First-principles data

crystal  case  theory  V/N [A^3/atom]  expt.
Heusler MnCo$_{2}$Si  (001) plane strained biaxially by +1%  PBEsol  10.8  unstrained MnCo2Si (Fm-3m): volume = 11.09 Å³/atom (diffraction)